First-principles data

Calculations on Sr2HfNbO6 (strontium hafnium niobium oxide) [I4/m, tetragonal] ((100) biaxial strain, ε = -1.5%) with r²SCAN yield a lattice constant c of 8.074 Å, a density of 6.863 g/cm³, a mean distance to the nearest neighbour of 2.138 Å, a shortest distance from Hf to its first shell of neighbours of 2.037 Å, a longest distance from Hf to its first shell of neighbours of 2.064 Å and a strain normal to the (100) plane of 1.288 %.

Calculations on InScAl2N4 (indium scandium aluminum nitride) [P3m1, trigonal] ((10-10) biaxial strain, ε = +2%) with GGA-PBE yield a lattice constant c of 10.97 Å, a density of 4.225 g/cm³, a mean distance to the nearest neighbour of 1.987 Å, a shortest distance from Sc to its first shell of neighbours of 2.061 Å, a longest distance from Sc to its first shell of neighbours of 2.176 Å and a strain normal to the (10-10) plane of -1.542 %.

With GGA-PBEsol, we obtain for Ga2AlPAs2 [I-4m2, tetragonal] ((100) biaxial strain, ε = -1.2%) a lattice constant c of 16.56 Å, a density of 4.470 g/cm³, a mean distance to the nearest neighbour of 2.394 Å, a shortest distance from As to its first shell of neighbours of 2.423 Å, a longest distance from As to its first shell of neighbours of 2.436 Å and a strain normal to the (100) plane of 0.731 %.

With GGA-PBEsol, we obtain for Rb4GaVF12 [P-3m1] (+3% uniaxial strain along [0001]) (remark: doubtful) a lattice constant c of 10.49 Å.

In experiments on unstrained PdSe (B34, P42/m), a = 6.73, c = 6.91 Å. In experiments on unstrained PdSe (P42/m), the density is 7.8 g/cm³. Calculations on PdSe [P42/m] (-1.2% uniaxial strain along [110]) with GGA-PBEsol yield a lattice constant c of 6.938 Å, a density of 7.920 g/cm³, a mean distance to the nearest neighbour of 2.432 Å, a shortest distance from Se to its first shell of neighbours of 2.423 Å, a longest distance from Se to its first shell of neighbours of 2.453 Å and a mean transverse strain of 0.469 %.

When unstrained GaSb (cubic, F-43m) is measured, the density is 5.613 g/cm³ (298 K). Calculations on wurtzite GaSb [P63mc] (-1% biaxial strain in the (10-10) plane) with GGA-PBEsol yield a lattice constant c of 7.028 Å, a density of 5.653 g/cm³, a mean distance to the nearest neighbour of 2.630 Å, a shortest distance from Sb to its first shell of neighbours of 2.630 Å, a longest distance from Sb to its first shell of neighbours of 2.638 Å and a strain normal to the (10-10) plane of 0.647 %.

Calculations on ordered InP0.25As0.75 [R3m, rhombohedral] (+2.4% axial strain in the [11-20] direction) with r²SCAN yield a lattice constant c of 41.79 Å, a density of 5.285 g/cm³, a mean distance to the nearest neighbour of 2.612 Å, a shortest distance from P to its first shell of neighbours of 2.564 Å, a longest distance from P to its first shell of neighbours of 2.620 Å and a mean transverse strain of -0.660 %.

With GGA-PBE, we obtain for TiNbO4 [I-4m2] (+1.5% uniaxial strain along [100]) a lattice constant c of 9.710 Å, a density of 4.509 g/cm³, a mean distance to the nearest neighbour of 1.998 Å, a shortest distance from Nb to its first shell of neighbours of 1.995 Å, a longest distance from Nb to its first shell of neighbours of 2.058 Å and a mean transverse strain of -0.715 %.

Calculations on TiNiSi4 (titanium nickel silicide) [R-3m, rhombohedral] (-3% axial strain in the [1-100] direction) with GGA-PBEsol yield a lattice constant c of 22.73 Å, a density of 4.241 g/cm³, a mean distance to the nearest neighbour of 2.347 Å, a shortest distance from Ni to its first shell of neighbours of 2.291 Å, a longest distance from Ni to its first shell of neighbours of 2.339 Å and a mean transverse strain of 0.957 %.

In experiments on unstrained NaNbS2 (P63/mmc), a = 3.336, c = 14.52 Å. With GGA-PBE, we obtain for NaNbS2 (sodium niobium sulfide) [P63/mmc, hexagonal] ((10-10) biaxial strain, ε = +3%) a lattice constant c of 14.69 Å, a density of 3.959 g/cm³, a mean distance to the nearest neighbour of 2.603 Å, a shortest distance from S to its first shell of neighbours of 2.506 Å, a longest distance from S to its first shell of neighbours of 2.540 Å and a strain normal to the (10-10) plane of -1.435 %.

With GGA-PBEsol, we obtain for AgGaSTe [R3m] (remark: doubtful) a lattice constant c of 20.17 Å.

With GGA-PBEsol, we obtain for Ca3Zr3Sn2C2 (calcium zirconium tin carbide) [P-4m2, tetragonal] ((100) biaxial strain, ε = -0.5%) a lattice constant c of 9.323 Å, a density of 5.338 g/cm³, a mean distance to the nearest neighbour of 2.492 Å, a shortest distance from C to its first shell of neighbours of 2.205 Å, a longest distance from C to its first shell of neighbours of 2.456 Å and a strain normal to the (100) plane of 0.204 %.

With PBE+D3(BJ), we obtain for AlGa5N6 (aluminum gallium nitride) [P-6m2, hexagonal] (remark: doubtful) a lattice constant c of 20.94 Å.

With GGA-PBEsol, we obtain for Mg2BVO6 [R3] (-4.5% uniaxial strain along [11-20]) a lattice constant c of 14.35 Å, a density of 3.680 g/cm³, a mean distance to the nearest neighbour of 1.634 Å, a shortest distance from V to its first shell of neighbours of 1.691 Å, a longest distance from V to its first shell of neighbours of 1.696 Å and a mean transverse strain of 1.278 %.

With GGA-PBE, we obtain for Au2VCS [P-6m2, hexagonal] (remark: doubtful) a lattice constant c of 9.060 Å.

Calculations on Fe5NiO8 (iron nickel oxide) [R-3m, rhombohedral] ((10-10) biaxial strain, ε = -0.75%) with GGA-PBE (remark: not the ground state; doubtful) yield a lattice constant c of 14.31 Å, a density of 5.641 g/cm³, a mean distance to the nearest neighbour of 1.926 Å, a shortest distance from Fe to its first shell of neighbours of 1.900 Å, a longest distance from Fe to its first shell of neighbours of 1.987 Å and a strain normal to the (10-10) plane of 0.936 %.

Calculations on Ti3V2Si3 (titanium vanadium silicide) [P63/mcm, hexagonal] ((10-10) biaxial strain, ε = -1%) with GGA-PBEsol yield a lattice constant c of 4.842 Å, a density of 4.953 g/cm³, a mean distance to the nearest neighbour of 2.502 Å, a shortest distance from V to its first shell of neighbours of 2.421 Å, a longest distance from V to its first shell of neighbours of 2.532 Å and a strain normal to the (10-10) plane of 0.686 %.

With GGA-PBEsol, we obtain for TiCr3O6 [R3] (-2% uniaxial strain along [1-100]) a lattice constant c of 13.93 Å, a density of 5.263 g/cm³, a mean distance to the nearest neighbour of 1.940 Å, a shortest distance from Cr to its first shell of neighbours of 1.934 Å, a longest distance from Cr to its first shell of neighbours of 2.019 Å and a mean transverse strain of 0.695 %.

Calculations on Ge5Si9 [R3m, rhombohedral] ((10-10) biaxial strain, ε = -1.5%) with GGA-PBE yield a lattice constant c of 66.41 Å, a density of 3.473 g/cm³, a mean distance to the nearest neighbour of 2.369 Å, a shortest distance from Si to its first shell of neighbours of 2.333 Å, a longest distance from Si to its first shell of neighbours of 2.409 Å and a strain normal to the (10-10) plane of 0.743 %.

With GGA-PBEsol, we obtain for TiBiFe2O6 [R3] (-3% biaxial strain in the (11-20) plane) a lattice constant c of 13.63 Å, a density of 7.055 g/cm³, a mean distance to the nearest neighbour of 1.973 Å, a shortest distance from Ti to its first shell of neighbours of 1.926 Å, a longest distance from Ti to its first shell of neighbours of 2.056 Å and a strain normal to the (11-20) plane of 3.143 %.

Measurements on unstrained La2CuO4 (Cmce) find a density of 7.03 g/cm³ (single crystal, annealed in N2). Measurements on unstrained La2CuO4 (tetragonal, I4/mmm) find a = 3.81, c = 13.18 Å. Calculations on T′-lanthanum copper oxide [I4/mmm, tetragonal] (+1% axial strain in the [100] direction) with GGA-PBEsol yield a lattice constant c of 12.47 Å, a density of 6.846 g/cm³, a mean distance to the nearest neighbour of 2.193 Å, a shortest distance from Cu to its first shell of neighbours of 1.970 Å, a longest distance from Cu to its first shell of neighbours of 2.001 Å and a mean transverse strain of -0.341 %.

In the lab, unstrained NaCoO2 (O3-type layered, R-3m) shows a = 2.886, c = 15.587 Å (300 K, hexagonal setting, synchrotron powder XRD). With GGA-PBEsol, we obtain for O3-type sodium cobalt oxide (+2% axial strain in the [1-100] direction) a lattice constant c of 15.30 Å, a density of 5.049 g/cm³, a mean distance to the nearest neighbour of 2.024 Å, a shortest distance from Co to its first shell of neighbours of 1.926 Å, a longest distance from Co to its first shell of neighbours of 1.945 Å and a mean transverse strain of -0.489 %.

Measurements on unstrained CaCuO2 (P4/mmm) find a = 3.853, c = 3.177 Å (powder). Calculations on CaCuO2 [P4/mmm] (-1.5% biaxial strain in the (100) plane) with GGA-PBEsol yield a lattice constant c of 3.106 Å, a density of 4.988 g/cm³, a mean distance to the nearest neighbour of 2.034 Å, a shortest distance from Ca to its first shell of neighbours of 2.441 Å, a longest distance from Ca to its first shell of neighbours of 2.477 Å and a strain normal to the (100) plane of 0.914 %.

With rev-vdW-DF2, we obtain for stannous sulfide [P63mc, hexagonal] (remark: doubtful) a lattice constant c of 7.947 Å.

When unstrained KHF2 (tetragonal, I4/mcm) is measured, a = 5.67, c = 6.81 Å and the density is 2.37 g/cm³ (298 K). With GGA-PBE, we obtain for α-KHF2 [I4/mcm] (-0.75% uniaxial strain along [100]) a lattice constant c of 6.915 Å, a density of 2.285 g/cm³, a mean distance to the nearest neighbour of 1.563 Å, a shortest distance from H to its first shell of neighbours of 1.152 Å, a longest distance from H to its first shell of neighbours of 1.152 Å and a mean transverse strain of 0.234 %.

Calculations on Li2NbBiO6 (lithium niobium bismuth oxide) [R-3, rhombohedral] ((11-20) biaxial strain, ε = -1%) with GGA-PBEsol yield a lattice constant c of 14.16 Å, a density of 6.186 g/cm³, a mean distance to the nearest neighbour of 1.954 Å, a shortest distance from O to its first shell of neighbours of 1.931 Å, a longest distance from O to its first shell of neighbours of 2.103 Å and a strain normal to the (11-20) plane of 0.671 %.

With GGA-PBEsol, we obtain for Hf2GeSiO8 [I-4, tetragonal] (+1.5% axial strain in the [100] direction) a lattice constant c of 10.40 Å, a density of 8.082 g/cm³, a mean distance to the nearest neighbour of 1.791 Å, a shortest distance from Hf to its first shell of neighbours of 2.102 Å, a longest distance from Hf to its first shell of neighbours of 2.298 Å and a mean transverse strain of -0.465 %.

With rev-vdW-DF2, we obtain for MgPb3O4 [I4mm] (+2.25% biaxial strain in the (001) plane) (remark: doubtful) a lattice constant c of 9.206 Å.

Experiment gives unstrained SiC (α, P63mc) a density of 3.15 g/cm³ (single crystal, whisker). With GGA-PBE, we obtain for carborundum [P3m1, trigonal] ((10-10) biaxial strain, ε = +3%) a lattice constant c of 13.06 Å, a density of 3.002 g/cm³, a mean distance to the nearest neighbour of 1.907 Å, a shortest distance from Si to its first shell of neighbours of 1.907 Å, a longest distance from Si to its first shell of neighbours of 1.957 Å and a strain normal to the (10-10) plane of -0.901 %.

With GGA-PBEsol, we obtain for the Na-Mg-Nb compound NaMg14Nb [P-6m2, hexagonal] ((11-20) biaxial strain, ε = +1.5%) a lattice constant c of 10.31 Å, a density of 2.106 g/cm³, a mean distance to the nearest neighbour of 3.072 Å, a shortest distance from Nb to its first shell of neighbours of 3.016 Å, a longest distance from Nb to its first shell of neighbours of 3.199 Å and a strain normal to the (11-20) plane of -1.264 %.

With GGA-PBE, we obtain for TiVSiGe [Pmm2, orthorhombic] ((001) biaxial strain, ε = +3.6%) (remark: doubtful) a lattice constant c of 4.469 Å.

In experiments on unstrained SiO2 (amorphous, fused quartz glass), the density is 2.2 g/cm³ (293 K). With GGA-PBEsol, we obtain for silicon(IV) oxide [I-4m2, tetragonal] ((100) biaxial strain, ε = +1.5%) a lattice constant c of 12.36 Å, a density of 1.544 g/cm³, a mean distance to the nearest neighbour of 1.628 Å, a shortest distance from Si to its first shell of neighbours of 1.621 Å, a longest distance from Si to its first shell of neighbours of 1.640 Å and a strain normal to the (100) plane of -1.180 %.